First-principles data

- cubic W3Al (Pm-3n, #223), on the lattice of V3Al: PET-OMAD-S (machine-learned potential) polycrystalline shear modulus in the Voigt-Reuss-Hill approximation 199.9 GPa, Hill-averaged Young's modulus 519.0 GPa, elastic stiffness coefficient c11 804.0 GPa, elastic stiffness coefficient c12 241.6 GPa, elastic stiffness coefficient c44 158.6 GPa, ν_VRH 0.298
- Cd5ZnS6 (P3m1), +1% biaxial strain in the (0001) plane, other dimensions held: PBEsol lowest zone-center optical phonon frequency (negative if imaginary) 27.50 cm⁻¹
- tetragonal ordered Zr0.25Ti0.75O2 (P-4m2, #115), -2.4% biaxial strain in the (001) plane: PBE volume 12.2 Å^3/atom
- trigonal ordered Ti0.5Zr0.5Se2 (P-3m1, #164): rev-vdW-DF2 formation enthalpy -1.24 eV per atom
- tetragonal KNiPS4 (P42/mnm, #136), +1% biaxial strain in the (001) plane: HSEsol computed minimum vertical band gap 2.903 eV
- rhombohedral Zn2Ga3AlO8 (R-3m, #166): PBE harmonic mean of the directional hole effective masses 1.939 mₑ
- YScInN3 (Cm): PBEsol a-axis lattice constant 14.44 Å, cell length b 3.315 Å, cell parameter along the c axis 6.560 Å, D_calc 6.330 g cm⁻³, mean nearest-neighbour (NN) spacing 2.279 Å, cell angle beta (conventional cell) 103.8 °
- orthorhombic GaAl2N3 (Cmc21, #36), +4.5% shear strain between [010] and [100]: PBE0@PBE computed band gap E_g 5.36 eV [experiment: GaAl2N3 (alloy, P63mc): band gap = 4.87 eV (film, optical transmittance and reflectance)]
- hexagonal ordered Sn0.25Ge0.75 (P63mc, #186), -1.5% uniaxial strain along [0001]: PET-OMat-S (machine-learned potential) strain energy 1.865 meV/atom, applied uniaxial stress (σ > 0 for tension) -1.475 GPa
- vanadium(IV) oxide(R), +3% uniaxial strain along [100]: LAK DOS near E_F (about ±0.2 eV) 0.424 states/eV per atom, DOS spin polarization near E_F 100 %, highest spin magnetic moment among all atomic sites 1.120 μB
- orthorhombic WRe3O12 (Pmm2, #25), +0.8% uniaxial strain along [100]: rVV10 a-axis lattice constant 3.805 Å, cell length b 3.796 Å, cell parameter along the c axis 13.96 Å, D_calc 7.695 g cm⁻³, mean nearest-neighbour (NN) spacing 1.823 Å, shortest bond length from W to its first coordination sphere 1.713 Å
- ScSbSeTe2, sheet, -1% uniaxial strain along a shortest lattice vector: PBE (remark: doubtful) conduction band minimum below the vacuum level 4.94 eV
- tetragonal Hf2Cd (I4/mmm, #139): PBE DOS near E_F (about ±0.2 eV) 0.692 states/eV per atom, mean Fermi velocity ⟨v_F⟩ 3.407 10⁵ m/s
- SnGe3O8 (Cmmm), +2.4% uniaxial strain along [010], other dimensions held: rigid-ion Morse (force field) strain energy 8.021 meV/atom, applied uniaxial stress (σ > 0 for tension) 10.31 GPa
- PdCuAl4 (P4/mmm): PBEsol DOS near E_F (about ±0.2 eV) 0.340 states/eV per atom
- rhombohedral zinc silicon nitride (R3m, #160), -2.25% uniaxial strain along [11-20], other dimensions held: PET-OMAD-S (machine-learned potential) (remark: without LO-TO splitting) maximum zone-center phonon frequency (no LO-TO splitting) 1019 cm⁻¹